Computed values

Compound  Symmetry  System  Method  Remark  Result  lab value
HfTi2Pt4Sb4 (hafnium titanium platinum antimonide)  Aem2, no. 39  -  AM05  doubtful: it includes the strain energy of another functional's geometry  energy relative to the I-42m ordering -2.854 meV atom⁻¹  -
RbInBiH (rubidium indium bismuth hydride)  P3m1, no. 156  lattice fixed to that of RbGaBiH  PBEsol  -  elastic tensor component C13 21.81 GPa; elastic tensor component C33 29.33 GPa; elastic tensor component C44 17.75 GPa; Voigt-Reuss-Hill Poisson ratio ν_VRH 0.305; longitudinal acoustic velocity (polycrystalline average) 2.865 km/s; isotropic aggregate V_S 1.517 km/s  -
kesterite copper zinc germanium sulfide  I-4, no. 82  -  optB88-vdW  -  θ_D^el 338.1 K  Cu2ZnGeS4 (I-42m): Debye temperature = 340 K (polycrystal, from elastic constants, from ultrasonic pulse-echo speeds of sound)
Ag2BaGeS3Se  P21, no. 4  (100) biaxial strain, ε = -1%  PBEsol  -  strain energy 0.961 meV atom⁻¹; direction-averaged in-plane stress σ_ip (positive for tension) -0.599 GPa  -
HfTe5  Cmcm  on the lattice of CrTe5  HSE06  -  N(E) within ~0.4 eV of E_F 0.104 states/eV per atom  -
VTi5ZrN7 (vanadium titanium zirconium nitride)  R3m, no. 160  -  r2SCAN-L  doubtful: it includes the strain energy of another functional's geometry  formation energy -1.7 eV per atom  -
Ba3La3LuO9 (barium lanthanum lutetium oxide)  R3, no. 146  -  HSE06  -  computed smallest direct gap 4.506 eV  -
W3GaC2  P63/mmc  at 4 GPa  PBEsol  -  computed band gap 0.0 eV  -
ordered SnS0.2Te0.8  Imm2, no. 44  -  r²SCAN  -  lattice constant a 4.402 Å; cell length b 31.32 Å; c-axis length 4.597 Å; density 5.954 g/cc; nearest-neighbor distance averaged over all atoms 2.961 Å; shortest Sn nearest-neighbour distance 2.748 Å  -
La6CoSn2  P-62m  +1.5% biaxial strain in the (0001) plane, other dimensions held  v2-sregTM  -  N(E) within ~0.2 eV of E_F 1.403 states/eV per atom  -
K2PtI6 (potassium hexaiodoplatinate(IV))  P4/mnc, no. 128  -  PBEsol  -  direction-averaged hole mass m_h (harmonic mean) 0.601 m_e  -
CdSbO2F  P21/m, no. 11  -  SevenNet-l3i5+D3(BJ) (machine-learned potential)  without LO-TO splitting  ω_max(Γ) 637 cm⁻¹  -
Nb2CoLaO7Cl  P4/mmm, no. 123  -  PET-OMat-S (machine-learned potential)  -  elastic tensor component C44 29.09 GPa; Voigt-Reuss-Hill Poisson ratio ν_VRH 0.342; longitudinal acoustic velocity (polycrystalline average) 6.443 km/s; isotropic aggregate V_S 3.160 km/s; θ_D^el 425.5 K  -
CoNi3Se4 (cobalt nickel selenide)  P-43m, no. 215  -  PBEsol  -  elastic tensor component C44 17.77 GPa; maximum atom-resolved spin moment 1.014 μB; magnetocrystalline anisotropy energy (MAE, easy axis positive) 0.000 meV atom⁻¹; MAE per unit volume (positive for easy-axis anisotropy) 0.000 MJ/m³; orbital contribution to the magnetic moment of the most magnetic element 0.037 μB; Voigt-Reuss-Hill Poisson ratio ν_VRH 0.319  -
CeBiTe (cerium bismuth telluride)  P4/nmm, no. 129  (100) biaxial strain, ε = -3%  PBEsol  -  c-axis length 8.870 Å; density 9.183 g/cc; nearest-neighbor distance averaged over all atoms 3.126 Å; shortest Bi nearest-neighbour distance 3.120 Å; longest Bi bond length in the first coordination shell 3.393 Å; out-of-plane strain normal to (100) 2.840 %  unstrained CeBiTe (P4/nmm): a = 4.459, c = 9.472 Å (single crystal, 298 K, single-crystal X-ray diffraction)
Ga2CoSSe3  P1, no. 1  -  PET-OMat-S+D3(BJ) (machine-learned potential)  not the ground state  formation energy -0.5 eV per atom  -